Simulation summary

HISS+SOC predicts that CaMgLaAg in P4mm has a computed band gap of 0.00 eV.
HSE06 hybrid DFT predicts that Mn4RhCo3 in I4/mmm has a net magnetic moment of 2.57 μB per atom.
TASK predicts that the (100) surface of SrGaAlSe4 in P4/nbm (11.5 Å film) has an ionization potential of 6.43 eV.
r2SCAN meta-GGA predicts that KAuCdS2 in P2/c has a mean electron effective mass of 0.42 electron masses.
r²SCAN+D3(BJ)-ATM predicts that the VTlF2 (11-20) surface in R-3m (6.5 Å film) has a net magnetic moment of 0.76 μB per atom.
optPBE-vdW predicts that the Zn_Cd defect in wurtz-stannite Li2CdGeO4 (1 in 4) has a median energy of the optical transitions of 8.846 eV.
r2SCAN meta-GGA gives Ca2Sn2SeS3 in I4/mmm a density of 4.142 g/cm³, a mean distance to the nearest neighbour of 2.883 Å, a lattice constant a of 5.826 Å, a lattice constant c of 11.64 Å, a mean distance from S to its 6 nearest neighbours of 2.904 Å and a mean distance from Se to its 6 nearest neighbours of 2.936 Å.
HSE12s gives a (001)-cut slab of MgPd2As (about 8 Å thick (on the ordered crystal's own axes)) a density of states within about 0.2 eV of the Fermi level of 0.381 states/eV per atom.
HSE06 hybrid DFT gives the MnCuGa (11-20) surface in P-6m2 (10.2 Å film) a net magnetic moment of 1.33 μB per atom.
DFT-LDA predicts that AuInSn in F-43m has a computed band gap of 0.00 eV.
HSE06@PBE predicts that a (010) film of KCNS (about 13 Å thick) has an ionization potential of 6.64 eV.
r2SCAN meta-GGA predicts that Ni4SnSiO8 in F-43m has a shear modulus (Hill average) of 67.60 GPa, a Young's modulus (Hill average) of 182.1 GPa, a largest spin moment on one atom of 1.657 μB, an energy of mixing from Ni2SiO4 and Ni2SnO4 in the Fd-3m structure of 22.64 meV/atom, a Poisson's ratio (Hill average) of 0.347 and a longitudinal speed of sound in a polycrystal of 6.987 km/s.
HSE06 hybrid DFT gives In2Ga3Al3Sb8 in P1 a computed widest gap near the Fermi level of 0.756 eV and a computed gap between filled and empty levels of 0.756 eV.
HSE06 hybrid DFT predicts that a (001)-cut slab of Co2PtNi2 (about 8 Å thick ({110} on the underlying tetragonal axes), with Fe for the outermost Co) has a work function of 3.45 eV.
HSE06 hybrid DFT gives CuFeSb in R3m a density of states within about 0.4 eV of the Fermi level of 0.293 states/eV per atom, a spin polarisation near the Fermi level of -10.10 % and a largest spin moment on one atom of 3.168 μB. Experiment gives CuFeSb (P4/nmm) an ordered moment of 1.5 μB (for Fe, neutron powder diffraction).
r2SCAN meta-GGA gives the Ga_Pt defect in Sr2TiPtO6 in I4/m (1 in 4) (remark: doubtful: the moment doesn't fit the electron count, so bands are partly filled on this k-mesh) a net spin moment of the cell of 0.556 μB and a largest spin moment on one atom of 0.114 μB.
DFT-LDA predicts that the neutral V_Zr defect (8-fold site) in Zr10Ga3Sb3 in P-62m (32-atom cell, from the pure elements) (remark: doubtful: it includes the strain energy of another functional's geometry) has a formation energy of 2.66 eV.
rVV10 gives the Cu_Zn defect in CdSnZnO3 in P2_1/m (1 in 4) a substitution energy of 1.72 eV.
PET-OMat-S (machine-learned potential) gives Cu2GeS2Te in Imm2 a bulk modulus of 64 GPa.
r²SCAN+rVV10 predicts that Ba2ZnN2 in I4/mmm has a computed widest gap near the Fermi level of 0.706 eV and a computed gap between filled and empty levels of 0.706 eV.
r2SCAN meta-GGA gives Au7In6Sn2 in R3 a lattice constant a of 7.807 Å and a lattice constant c of 20.05 Å.
HSE06 hybrid DFT predicts that Na2Ga2GeS6 in Fdd2 has a lattice constant a of 12.57 Å, a lattice constant b of 22.79 Å and a lattice constant c of 7.416 Å. Experimentally, it has a = 12.405, b = 22.73, c = 7.274 Å (single crystal, 293 K, single-crystal X-ray diffraction, on the paper's own axes).
SCAN gives the neutral V_Os defect in Ba2OsH6 in Fm-3m (36-atom cell, from the pure elements) (remark: doubtful: it includes the strain energy of another functional's geometry) a formation energy of 5.94 eV.
DFT-LDA gives the neutral Ge_Si defect (next to 1 Ge and 3 Si) in ordered Sn0.25Si0.25Ge0.5 in P3m1 (32-atom cell, from the pure elements) a formation energy of -0.08 eV.
r2SCAN meta-GGA predicts that Fe substituting for Si (site 1 of 4) in 8H-SiC in P63mc (3.12% Fe) has a computed widest gap near the Fermi level of 0.874 eV and a computed gap between filled and empty levels of 0.874 eV. In experiments on undoped SiC (8H, P63mc), the band gap is 2.86 eV (indirect, exciton gap).
TPSS gives a freestanding sheet of Ta2WMoO11 in R3m (2 layers) a computed band gap of 2.87 eV.
r²SCAN+SOC predicts that the HfPo (11-20) surface in P6_3/mmc (3.7 Å film) has a computed band gap of 0.00 eV.
r2SCAN meta-GGA gives a neutral O vacancy (next to 2 Mg and 2 Zn) in MgCdZn2O4 in Pmm2 (32-atom cell, from the pure elements) a formation energy of 5.14 eV.
r²SCAN+SOC predicts that the B_C defect (next to 1 Mo and 3 Si) in WMoSi3C5 in R3m (1 in 20) (remark: doubtful: the average over energy may be far from the value at the Fermi level itself, and can even change the other way) has a density of states within about 0.4 eV of the Fermi level of 0.321 states/eV per atom.
r2SCAN meta-GGA predicts that SrPd5Bi2 in Immm has a formation energy of -0.40 eV per atom.
HSE06 hybrid DFT predicts that Ba2SrIrO6 in C2/m has a density of 6.890 g/cm³, a mean distance to the nearest neighbour of 2.133 Å, a lattice constant a of 10.40 Å, a lattice constant b of 6.006 Å, a lattice constant c of 6.120 Å and a β of the conventional cell of 124.9 °.
HSE06 hybrid DFT predicts that ordered Cd0.5Zn0.5Te in R3m has a computed widest gap near the Fermi level of 1.606 eV and a computed gap between filled and empty levels of 1.606 eV.